Calculated properties

With RPBE, we obtain for TaVN in P3m1 a volume of 12.3 Å³ per atom.

With PET-OMAD-S (machine-learned potential), we obtain for LiAg2Al in Fm-3m a shear modulus (Hill average) of 32.92 GPa, a Young's modulus (Hill average) of 86.80 GPa, an elastic constant C11 of 97.67 GPa, an elastic constant C12 of 70.49 GPa, an elastic constant C44 of 58.67 GPa and a Poisson's ratio (Hill average) of 0.318.

With PBEsol, we obtain for NaCl-type scandium monoselenide a density of states within about 0.4 eV of the Fermi level of 0.574 states/eV per atom and a highest zone-centre vibration of the computed cell of 248.1 cm⁻¹.

Calculations on SrAlSi in P-6m2 with optB88-vdW yield a formation energy of -0.54 eV per atom.

Calculations on NaCl-type strontium sulfide (ε = +2.4% along [111], all other strain components zero) with optB88-vdW yield an electron effective mass of 0.46 electron masses.

Calculations on GaBP2 in R3m (applied [0001]–[1-100] shear of +3.6%) with PBEsol on HSE06 bands with spin–orbit coupling yield an electron mobility at 300 K (mean over directions) of 532.5 cm²/(V s) and a hole mobility at 300 K (mean over directions) of 519.6 cm²/(V s).

With CHGNet 0.3.0 (machine-learned potential), we obtain for MgZnO2 in P-6m2 (-2% biaxial strain in the (0001) plane) a volume of 11.4 Å³ per atom.

In experiments on InP (F-43m), the Knoop hardness is 535 kgf/mm², or 5.25 GPa (sphalerite, H15 load), the longitudinal speed of sound is 5.13 km/s (zincblende, 300 K), the transverse speed of sound is 3.1 km/s and the Debye temperature is 420 K (zincblende, 273 K, calorimetric). With PET-OMAD-S (machine-learned potential), we obtain for zinc-blende InP in F-43m a Vickers hardness (empirical estimate) of 4.773 GPa, a longitudinal speed of sound in a polycrystal of 4.709 km/s, a transverse speed of sound in a polycrystal of 2.576 km/s and an elastic Debye temperature of 290.9 K.

Calculations on antifluorite Li2Se in Fm-3m with PBEsol yield an electron effective mass of 0.37 electron masses.

Calculations on L12 scandium trialuminide in Pm-3m ((111) in-plane biaxial strain of +0.8%) with r²SCAN yield a volume of 17.3 Å³ per atom.

With PBEsol, we obtain for YLuNi2Sb2 in P-4m2 a bulk modulus of 105 GPa.

With PBEsol, we obtain for HfTi3C4 in P4/mmm a volume of 10.5 Å³ per atom.

With PBE, we obtain for Na4H3I in Pm-3m a hole mass (harmonic mean over directions) of 1.392 m_e, a shear modulus (Hill average) of 11.70 GPa, a Young's modulus (Hill average) of 28.75 GPa, a highest zone-centre vibration of the computed cell of 509.9 cm⁻¹, a Poisson's ratio (Hill average) of 0.229 and a longitudinal speed of sound in a polycrystal of 4.083 km/s.

Calculations on ZrTaC2 in P4/mmm with PBE yield a formation energy of -0.83 eV per atom.

Experiment gives unstrained BN (F-43m) a volume of 5.91 Å³/atom (diffraction). Calculations on boron nitride in Fmm2 ((010) in-plane biaxial strain of -1%) with rev-vdW-DF2 yield a volume of 8.8 Å³ per atom.

Calculations on WSiC2 in R3m with PBE yield a density of states within about 0.2 eV of the Fermi level of 0.387 states/eV per atom and a mean Fermi velocity of 3.446 10⁵ m/s.